Simulation summary

Task: estimate the r²SCAN+rVV10 result for A15 SnNb₃.
Answer: volume 19 Å³ per atom
In the lab, it shows a volume of 18.33 Å³/atom (diffraction).

Q: What does DFT (r2SCAN) give for neutral V(Ge) (site 7 of 11) in SnGe₁₅ (Amm2) (Sn-rich environment, 32 atoms per supercell) (remark: doubtful)?
A: The formation energy E_f is 1.8 eV.